Within B3LYP, ZnB2O4 in Cccm is found to have a calculated band gap of 5.4 eV. Within HSE06, ZrPtO4 in I4_1md is found to have a calculated band gap of 2.8 eV. Ba2AgCuAl6 in R-3m was studied in HISS, where its calculated band gap equals 0.0 eV. Hf3ZrCN3 in Pm-3m ((110) in-plane biaxial strain of +1.6%) was studied in HSE06, where its calculated band gap equals 0.0 eV. Within r²SCAN0, Sr2TeBr2 in C2/m is found to have a calculated band gap of 4.6 eV. In experiments on ZnGa2GeN4 (alloy, P63mc), the band gap is 3.02 eV. ZnGa2GeN4 in Pmm2 was studied in r2SCAN, where its calculated band gap equals 0.8 eV. In experiments on unstrained LaPt2Ge2 (P21/c), the band gap is 0 eV (a metal, no gap). Within HISS+SOC, LaPt2Ge2 in I4/mmm (same cell size and shape as LaNi2Ge2) is found to have a calculated band gap of 0.0 eV. Within WC, ScAlN2 in R3m ((0001) in-plane biaxial strain of +1%) is found to have a calculated band gap of 2.9 eV. half-Heusler HfPdSn (at a pressure of 0.5 GPa) was studied in r²SCANh, where its calculated band gap equals 0.8 eV. BaAu2P4 in I4/mmm was studied in r²SCAN+SOC, where its calculated band gap equals 0.0 eV. Within HSE06, PbSnTeSe in P2_1/m is found to have a calculated band gap of 0.5 eV. Within HSE06, Mo3Ru2Cu in P4/mmm is found to have a calculated band gap of 0.0 eV. As measured, unstrained CdS (sphalerite, F-43m) has a band gap of 2.42 eV (298 K). Within SOGGA11-X, cubic CdS in F-43m (uniaxially strained by +2% along [110]) is found to have a calculated band gap of 3.8 eV. Within HISS+SOC, Mg3Zr in P-6m2 is found to have a calculated band gap of 0.0 eV. V3W5 in P4/mmm (same cell size and shape as Ta3W5) was studied in WC, where its calculated band gap equals 0.0 eV. Within HSE06, Ga5AlP4Sb2 in Pmm2 ((001) in-plane biaxial strain of -1.5%) is found to have a calculated band gap of 1.0 eV. Sc3InN4 in I4/mmm was studied in evGW@r²SCAN, where its calculated band gap equals 2.0 eV. Within rVV10, Hf2TiS5Se in Cm (uniaxially strained by +4.5% along [100]) is found to have a calculated band gap of 0.4 eV. Within r2SCAN, B2NP in R3m is found to have a calculated band gap of 0.5 eV. Within evGW0@r²SCAN, Na4Au2PAs in Amm2 is found to have a calculated band gap of 0.7 eV. Ba2TlTaO6 in Fm-3m was studied in HSE06, where its calculated band gap equals 4.0 eV. Ba3Sr3SSe3Te2 in Cm was studied in HSE06, where its calculated band gap equals 2.5 eV. Within HSE06, B11 TiCu (sheared by +1.5% between the [100] and [001] axes) is found to have a calculated band gap of 0.0 eV. Within DD-PBE0, Sr2CaMgO4 in I-4m2 is found to have a calculated band gap of 6.1 eV. TaW2Ti2 in I4/mmm was studied in HSE06, where its calculated band gap equals 0.0 eV. Within LDA, Ga5P3Sb2 in R3m (+1.6% uniaxial strain along [11-20]) is found to have a calculated band gap of 0.0 eV. Al3PAs2 in I-4m2 ((001) in-plane biaxial strain of +2%) was studied in PBEsol+D3, where its calculated band gap equals 1.1 eV. GeSi2 in Fddd was studied in AM05, where its calculated band gap equals 0.0 eV. Within EV93, GaSc3N4 in R-3m is found to have a calculated band gap of 0.7 eV. Within HSE06, Y3PdAg2 in P4/mmm (on the lattice of Y3PdZn2) is found to have a calculated band gap of 0.0 eV. Experimentally, SnBr2 (Pnma) has a band gap of 3.4 eV. Within sX-LDA, SnBr2 in C2/m is found to have a calculated band gap of 2.2 eV. Zr2WTi3 in R-3m was studied in HSE06, where its calculated band gap equals 0.0 eV.